At the r²SCAN level, scheelite-type hafnium germanate shows a calculated maximum bandgap in the neighbourhood of the Fermi energy of 4.954 eV and a calculated HOMO-LUMO energy gap ΔE_HL of 4.954 eV.
At the PBE+D3(BJ) level, HfSnSe4 [P2/m] shows a unit-cell parameter a of 6.024 angstrom, a cell length b of 3.760 angstrom, a unit-cell edge length c of 6.669 angstrom, a crystal density of 6.743 g/cc, a mean nearest-neighbor separation of 2.687 angstrom and a lattice parameter β (conventional cell) of 91.67 degrees.
At the PBE level, a slab model of the (110) surface of strontium fluoride (about 8 Å thick, with Pb for the outermost Sr) shows an ionization potential (IP) of 6.12 eV.
At the PBEsol level, MgZn2O3 [Cm] shows a calculated band gap of 1.38 eV. Experiment gives MgZn2O3 (alloy, P63mc) a band gap of 3.99 eV (film, optical transmission).
At the LDA level, a neutral vacancy on the vanadium sublattice in tetragonal scheelite bismuth vanadate (24-atom cell) shows a total spin magnetic moment of the cell of 1 Bohr magnetons and a largest single-site spin moment (m_max) of 0.193 Bohr magnetons.
At the PET-OMat-S+D3(BJ) (machine-learned potential) level, a neutral Se vacancy (site 2 of 2) in In3GaSe2S2 [P3m1] (32-atom cell, from the pure elements) shows an energy of formation of 2.00 eV.
According to PET-OMat-S (machine-learned potential), a (1 0 1) slab of AlIn [P4/mmm, #123] (5.1 Å film) has a specific surface energy of 0.35 J/m^2.
According to PBE+D3, a (0 0 1) slab of CdIn2 [C2/m, #12] (22.8 Å film) has a density of states within about 0.2 eV of the Fermi energy of 0.438 states/eV per atom.
According to LDA, a neutral vacancy on the aluminum sublattice (site 4 of 8) in Ti3MoAl8 [Imm2, #44] (24-atom cell, from the pure elements) (remark: doubtful: it includes the strain energy of another functional's geometry) has an energy of formation of 2.40 eV.
At the PBEsol level, Hf2ZrN2 [P2/m, #10] shows an average nearest-neighbor distance around Zr (CN = 3) of 2.286 angstrom.
According to PBE+U, a (1 1 0) slab of Cs2NiO2 [I4/mmm, #139] (12.3 Å film) has an ionization potential (IP) of 3.57 eV.
At the LDA level, GeSb2Se4 [R3m] shows a minimum optical phonon frequency ω_min at the Γ point (imaginary modes negative) of 49.46 cm-1.
According to AM05, neutral antisite tellurium on the molybdenum sublattice in MoSTe [P-3m1, #164] (under +3% of biaxial strain in the (0001) plane (on the ordered crystal's own axes), 24-atom cell, from the pure elements) (remark: doubtful: it includes the strain energy of another functional's geometry) has an energy of formation of 4.03 eV.
At the HSE03 level, a neutral vacancy on the nitrogen sublattice (site 6 of 6) in ZnAl6SiN8 [Pm, #6] (32-atom cell) shows a calculated maximum bandgap in the neighbourhood of the Fermi energy of 2.358 eV, a calculated HOMO-LUMO energy gap ΔE_HL of 0.887 eV, a total spin magnetic moment of the cell of 1 Bohr magnetons and a largest single-site spin moment (m_max) of 0.080 Bohr magnetons.
According to PBE, CsRbPt3S4 [Fmm2, #42] has an E_form of -0.74 eV atom⁻¹.
According to r²SCAN, a (11-20) slab of Mg4SSe3 [P-6m2, #187] (11.1 Å film) has a mean nearest-neighbor separation of 2.527 angstrom, a film thickness t from the outermost nuclear positions of 9.266 angstrom and a shortest interatomic distance d_min of 2.434 angstrom.